Formula; Space group; Case; Functional; Remark; Result; observed
tetragonal lead selenide (PbSe); #139; -; rVV10; -; mean atomic volume 30.4 Å^3/atom; PbSe (Fm-3m): volume = 28.45 Å³/atom (120 K, diffraction)
monoclinic BaTiO2S; #6; -; DFT (LDA); -; "isotropic aggregate VS 2.720 km s⁻¹; ΘD (elastic) 350.4 K"; -
B2 ruthenium aluminide; -; +0.8% uniaxial deformation along [001]; r2SCAN+rVV10; -; "density of states within about 0.2 eV of the Fermi energy 0.756 states/eV per atom; average electron speed at the Fermi level 5.813 10⁵ m/s; strain energy 0.670 meV per atom; stress along the uniaxial loading direction (positive for tension) 2.032 GPa"; -
triclinic LiBiV4O12; #2; at 5 gigapascals; LAK; -; conduction-band effective mass 2.64 m_0; -
cubic perovskite PbSnO3; Pm-3m; -; DFT-r2SCAN; -; calculated lowest direct band-gap energy E_dir 3.387 eV; PbSnO3 (Fd-3m): band gap = 2.8 eV (powder, UV-vis diffuse reflectance)
trigonal Cd2HgZnS4; #156; P3m1 site ordering, fraction of unlike pairs = 30%; DFT-PBEsol; -; "theoretical density 5.457 g/cm³; mean distance to the closest neighbouring atom 2.451 Å; lattice constant a 4.042 Å; c lattice constant 26.62 Å"; -
monoclinic TaPtS4; #10; -; MACE-MPA-0 (machine-learned potential); doubtful: it includes the strain energy of another functional's geometry; heat of formation -0.57 eV per atom; -
tetragonal BaSrHf2O6; #123; +0.5% uniaxial deformation along [001]; DFT-r2SCAN; -; mean atomic volume 14.2 Å^3/atom; -